Calculated properties

chalcopyrite GaLiSe2; DFT (r2SCAN); formation energy from the elements: -1.1 eV atom⁻¹
AlB2-type ZrB2 (space group P6/mmm); DFT (r2SCAN); formation energy from the elements: -1.1 eV atom⁻¹ [observed: formation enthalpy -310 kJ/mol, or -1.071 eV/atom (298 K, vapour pressure)]
A15 GaMo3 (space group Pm-3n, no. 223); DFT-LDA; formation energy from the elements: -0.2 eV atom⁻¹ [observed: formation enthalpy -66.4 kJ/mol (powder, high-temperature direct synthesis calorimetry)]
PdNbTa (space group P4/nmm, no. 129); hybrid DFT (HSE06); formation energy from the elements: -0.3 eV atom⁻¹